Calculated properties

Measurements on MgGeO3 (C2/c) at ambient pressure find a volume of 10.88 Å³/atom (293 K, diffraction). When clinoenstatite-type magnesium metagermanate (at 6 GPa) is calculated with PET-MAD-S 1.6+D3(BJ) (machine-learned potential), the volume is 10 Å³ per atom.
We ran optB88-vdW on LaTiAl2O6 [P4/mmm] and found that its density of states within about 0.2 eV of the Fermi level is 0.194 states/eV per atom, its spin polarisation near the Fermi level is 99.99 % and its largest spin moment on one atom is 1.063 μB.
We ran DFT (PBEsol) on Ta2NbWC4 [P-6m2] and found that its volume is 11 Å³ per atom.
We ran DFT (PBE) on BaPbSn2O6 [#38] (-0.5% biaxial strain in the (001) plane) and found that its electron effective mass is 0.23 electron masses.
We ran r2SCAN meta-GGA on AgCuCoF6 [#102] and found that its magnetic moment is 0.6 μB per atom.
We ran DFT (PBE) on ZrSi5N8 [#6] and found that its density is 3.491 g/cm³, its mean distance to the nearest neighbour is 1.761 Å, its lattice constant a is 7.830 Å, its lattice constant b is 3.004 Å, its lattice constant c is 7.881 Å and its β of the conventional cell is 118.1 °.
We ran GFN1-xTB (tight binding) on MoZrS4 [#65] (remark: doubtful: it relaxed to a cell whose proportions differ from the given one's by over 8%) and found that its density of states within about 0.2 eV of the Fermi level is 1.356 states/eV per atom.
Measurements on MnSnO3 (R-3) find a volume of 12.02 Å³/atom (diffraction). We ran r2SCAN meta-GGA on ilmenite-type manganese metastannate [#148] and found that its volume is 12 Å³ per atom.